First-principles data

KInSe<sub>2</sub> in C2/c / BLYP / cell length a 11.935 Å / cell parameter along the b axis 11.981 Å / unit-cell edge length c 16.187 Å / beta 99.60 °
monoclinic CrS / SCAN / volume per atom 17 Å3/atom; vs observed: CrS (P63/mmc): volume 14.81 Å³/atom (diffraction)
HgCdSBr in Cmmm / revPBE / calculated smallest direct band-gap energy E<sub>g</sub>,dir 2.09 eV
B2 ScPt in Pm-3m / PBEsol / heat of formation -1.2 eV atom⁻¹; vs observed: formation enthalpy -1.086 eV/atom
Ag<sub>2</sub>PdO<sub>2</sub> in Immm / HSEsol / calculated bandgap 1.0 eV
rock salt ZrN in Fm-3m / PBE / heat of formation -1.7 eV atom⁻¹; vs observed: formation enthalpy -365.5 kJ/mol (298 K)
Bi<sub>3</sub>(TeO<sub>6</sub>)(BO<sub>3</sub>) in P6<sub>3</sub>, geometry: r2SCAN / evGW0 / calculated smallest direct band-gap energy E<sub>g</sub>,dir 4.79 eV
AlB2-type ScB<sub>2</sub> / HSE06+D3 / compression modulus 213 GPa; vs observed: bulk modulus 196 GPa (powder, high-pressure X-ray diffraction)
L21 Pd<sub>2</sub>MnSn / BLYP / cell length a 6.552 Å; vs observed: a = 6.38 Å (L21, 298 K)
sphene (CaTiSiO<sub>5</sub>) in C2/c / r2SCAN+D4 / elastic stiffness c33 260 GPa / elastic stiffness c44 53.1 GPa / elastic stiffness c66 71.2 GPa
TbVO<sub>4</sub> in I4<sub>1</sub>/amd / LAK / compression modulus 142 GPa; vs observed: bulk modulus 122 GPa (zircon, powder, 300 K, high-pressure synchrotron XRD)
La<sub>2</sub>O<sub>2</sub>Te in I4/mmm / rVV10 / cell length a 4.165 Å / unit-cell edge length c 13.225 Å; vs observed: a = 4.119, c = 13.085 Å (powder X-ray diffraction)
orthorhombic NdGaO<sub>3</sub> / revTPSS / compressional wave velocity v<sub>p</sub> 6.22 km/s / shear wave velocity 3.34 km/s / θ<sub>Debye</sub> 487 K; vs observed: Debye temperature 514.2 K (77 K, from elastic constants, ultrasonic elastic constants)
gamma′-Ni3Al in Pm-3m / r2SCAN+D4 / shear modulus (isotropic average) 105 GPa / E<sub>iso</sub> 269 GPa / effective isotropic Poisson ratio 0.285 / elastic stiffness c11 283 GPa / elastic stiffness c12 171 GPa / elastic stiffness c13 171 GPa; vs observed: shear modulus 77 GPa (γ', polycrystalline average), Young's modulus 201 GPa (γ', polycrystalline average), Poisson's ratio 0.308 (γ', polycrystalline average), C11 223 GPa (single crystal, 300 K), C12 148 GPa (quoted from Yoo)
calcite-type ZnCO<sub>3</sub> / rVV10 / shear modulus (isotropic average) 51.6 GPa / E<sub>iso</sub> 136 GPa / effective isotropic Poisson ratio 0.317 / elastic stiffness c11 241 GPa / elastic stiffness c12 110 GPa / elastic stiffness c13 77.4 GPa
rock salt LaSb / HSE06 / volume per atom 35 Å3/atom; vs observed: volume 34.17 Å³/atom (diffraction)
schreibersite (Fe<sub>3</sub>P) / PBE / cell length a 9.044 Å / unit-cell edge length c 4.373 Å; vs observed: a = 9.1, c = 4.45 Å (tetragonal)
orthorhombic I / HSE06 / volume per atom 49 Å3/atom; vs observed: volume 42.63 Å³/atom (diffraction)
AlB2-type MnB<sub>2</sub> / r2SCAN0 / θ<sub>Debye</sub> 876 K; vs observed: Debye temperature 630 K (calorimetric, low temperature, acoustic modes only convention, low-temperature heat capacity)
orthorhombic LaFeO3 in Pnma, on the r2SCAN+U structure / G0W0@HSE06 / calculated bandgap 4.3 eV
CsCuS<sub>6</sub> in P-1 / LDA / cell length a 6.813 Å / cell parameter along the b axis 10.468 Å / unit-cell edge length c 10.855 Å / lattice angle α 74.43 ° / beta 88.12 ° / unit-cell parameter γ 78.58 °
Nd<sub>10</sub>OSe<sub>14</sub> in I4<sub>1</sub>/acd / optB88-vdW / cell length a 15.732 Å / unit-cell edge length c 20.810 Å; vs observed: a = 15.598, c = 20.629 Å (293 K, diffraction)
cubic Laves phase TaCo<sub>2</sub> / PET-OMat (a learned potential that was trained on PBE), at its own relaxed structure and not DFT's / heat of formation -0.2 eV atom⁻¹
NiO in Fm-3m / r²SCAN / elastic stiffness c44 82.2 GPa / elastic stiffness c66 82.2 GPa; vs observed: C44 110 GPa
orthorhombic PbHfO<sub>3</sub> in Pbam / BEEF-vdW / elastic stiffness c33 241 GPa / elastic stiffness c44 73.5 GPa / elastic stiffness c66 79.1 GPa
rhombohedral SbI<sub>3</sub> in R-3 / HSEsol / calculated smallest direct band-gap energy E<sub>g</sub>,dir 2.65 eV; vs observed: band gap 2.2 eV
rock salt RbBr in Fm-3m / PBE / total (electronic + ionic) dielectric constant 6; vs observed: static permittivity 4.9 (infrared reflectivity oscillator fit)
CuSiO<sub>3</sub>·H<sub>2</sub>O in R-3 / vdW-DF2 / elastic stiffness c33 145 GPa / elastic stiffness c44 37.4 GPa / elastic stiffness c66 35.0 GPa
Fe<sub>2</sub>VSn in Fm-3m / revPBE (remark: in its own antiferromagnetic order) / net spin moment 0.0 μB per atom
wakefieldite-(Nd) (NdVO<sub>4</sub>) / rVV10 / volume per atom 15 Å3/atom; vs observed: volume 14.39 Å³/atom (diffraction)
Ti<sub>2</sub>CS MAX phase / optB86b-vdW / compressional wave velocity v<sub>p</sub> 8.91 km/s / shear wave velocity 5.44 km/s / θ<sub>Debye</sub> 772 K; vs observed: longitudinal speed of sound 8180 m/s, or 8.18 km/s (polycrystal), transverse speed of sound 5248 m/s (polycrystal), Debye temperature 611 K (211 MAX phase, calorimetric)
ferroelectric LiNbO<sub>3</sub> in R3c / HSE06 / calculated smallest direct band-gap energy E<sub>g</sub>,dir 5.17 eV; vs observed: smallest direct gap 3.9 eV (single crystal, 298 K, direct transition)